When ordered Ga1.5Al1.5NP2 [Cm] (+0.8% biaxial strain in the (010) plane) is calculated with SevenNet-0+D3(BJ) (machine-learned potential), the V/N is 17 Å3/atom.
We ran GGA-PBEsol on Li2TaNbO6 [R-3] (-1% biaxial strain in the (0001) plane) and found that its V/N is 10 Å3/atom.
We ran DFT-LDA on InI [Pm-3m] and found that its V/N is 33 Å3/atom. In the lab, InI (Cmcm) shows a volume of 37.35 Å³/atom (diffraction).
We ran MACE-MPA-0 (machine-learned potential) on alpha-LiH2N and found that its V/N is 8 Å3/atom. Experiment gives LiH2N (I-4) a volume of 8.13 Å³/atom (diffraction).
When 10H-ZnS [P63mc] is calculated with Stillinger-Weber (force field), the V/N is 20 Å3/atom. Experiment gives it a volume of 19.76 Å³/atom (10-layer polytype, diffraction).
When TiF2Br2 [Cmmm] (-0.8% biaxial strain in the (010) plane) is calculated with PBE+D3(BJ), the V/N is 24 Å3/atom.
When BaRu2Bi2 [I4/mmm] is calculated with GGA-PBE, the V/N is 27 Å3/atom.
When Hf2ZrC2N [P-3m1] is calculated with GGA-PBEsol, the V/N is 12 Å3/atom.
We ran GGA-PBEsol on CsInO2 [P63/mmc] (at 8 GPa) and found that its V/N is 16 Å3/atom.
We ran GGA-PBEsol on HfNbN2 [P-6m2] (+1% uniaxial strain along [11-20]) and found that its V/N is 11 Å3/atom.
When ordered Mg0.5Zn0.5Se [R-3m] is calculated with LAK, the V/N is 20 Å3/atom.
When GaAlN2 [P3m1] (-1.5% biaxial strain in the (0001) plane) is calculated with GGA-PBEsol, the V/N is 11 Å3/atom.
We ran PET-MAD-S 1.6 (machine-learned potential) on Pt3Se4Te2 [C2/m] and found that its V/N is 24 Å3/atom.
When ordered W0.75Mo0.25S0.25Se1.75 [P3m1] is calculated with GFN1-xTB (tight binding), the V/N is 19 Å3/atom.
We ran GGA-PBEsol on La2Co2O3Se2 [I4/mmm] (no spin) and found that its V/N is 15 Å3/atom. When La2Co2O3Se2 (I4/mmm) is measured, the volume is 16.95 Å³/atom (diffraction).
When Ge2Sb2Se2Te3 [Cm] is calculated with GGA-PBEsol, the V/N is 28 Å3/atom.